PBEsol predicts that rhombohedral Au3Bi2CsNa2 in R-3m, no. 166 (remark: doubtful: it relaxed to a cell whose proportions differ from the given one's by over 8%; without LO-TO splitting) has a highest-frequency Γ mode without LO–TO splitting of 169 1/cm.

PET-MAD-S 1.6 (machine-learned potential) predicts that orthorhombic PdPt3Si2 in C222, no. 21 (remark: doubtful; without LO-TO splitting) has a highest-frequency Γ mode without LO–TO splitting of 396 1/cm.

PET-MAD-S 1.6 (machine-learned potential) gives trigonal CdSSeZn in P3m1, no. 156 (ε_biax = -2.4% in the (0001) plane) (remark: without LO-TO splitting) a highest-frequency Γ mode without LO–TO splitting of 343 1/cm.

MACE-MPA-0+D3(BJ) (machine-learned potential) gives tetragonal Br4Cs2I2MgSr in I4/mmm, no. 139 (remark: without LO-TO splitting) a highest-frequency Γ mode without LO–TO splitting of 216 1/cm.

When CdS (F-43m) is measured, the highest zone-centre phonon is 246 cm⁻¹ (film, 4.1 nm, 100 K, in situ resonant Raman). PBEsol+D3(BJ) gives zinc-blende CdS in F-43m (+6.75% shear strain between [001] and [110]) (remark: without LO-TO splitting) a highest-frequency Γ mode without LO–TO splitting of 249 1/cm.

r2SCAN gives tetragonal Ag2BInS4 in I-4, no. 82 (ε_biax = +3% in the (001) plane) (remark: without LO-TO splitting) a highest-frequency Γ mode without LO–TO splitting of 590 1/cm.

SG4 predicts that cubic La3OZn in Pm-3m, no. 221 (cell parameters taken from MgLa3O) (remark: without LO-TO splitting) has a highest-frequency Γ mode without LO–TO splitting of 344 1/cm.

PBEsol predicts that AlB2-type zirconium diboride (-2.4% [1-100] uniaxial strain, lateral dimensions fixed) (remark: without LO-TO splitting) has a highest-frequency Γ mode without LO–TO splitting of 856 1/cm.

PBEsol gives cubic CuSn2 in Fm-3m, no. 225 (remark: without LO-TO splitting) a highest-frequency Γ mode without LO–TO splitting of 133 1/cm.

MACE-MPA-0 (machine-learned potential) predicts that Cd2Zn3Te5 in I-4m2 (remark: without LO-TO splitting) has a highest-frequency Γ mode without LO–TO splitting of 178 1/cm.

PBEsol predicts that tetragonal Au2BaY in P4/mmm, no. 123 (remark: without LO-TO splitting) has a highest-frequency Γ mode without LO–TO splitting of 145 1/cm.

r2SCAN predicts that tetragonal Ba3Cu2O5S2Sc2 in I4/mmm, no. 139 (uniaxial strain ε = -1.5% along [001]) (remark: without LO-TO splitting) has a highest-frequency Γ mode without LO–TO splitting of 726 1/cm.

In experiments on TeO2 (alpha-TeO2 tetragonal, P41212), the highest zone-centre phonon is 784 cm⁻¹ (single crystal, polarized Raman). PET-MAD-S 1.6+D3(BJ) (machine-learned potential) gives orthorhombic tellurium dioxide (TeO2) in Pmc2_1, no. 26 (remark: without LO-TO splitting) a highest-frequency Γ mode without LO–TO splitting of 796 1/cm.

HISS predicts that monoclinic Ag2S4SiZn in Pc, no. 7 (remark: without LO-TO splitting) has a highest-frequency Γ mode without LO–TO splitting of 545 1/cm.

r2SCAN predicts that Rb2Ag2SeTe in P-6m2 (-3% biaxial strain in the (10-10) plane, other dimensions held) (remark: without LO-TO splitting) has a highest-frequency Γ mode without LO–TO splitting of 174 1/cm.

PBEsol gives rhombohedral CaIn2O6Sn in R3, no. 146 (pressurized to 3 GPa) (remark: without LO-TO splitting) a highest-frequency Γ mode without LO–TO splitting of 611 1/cm.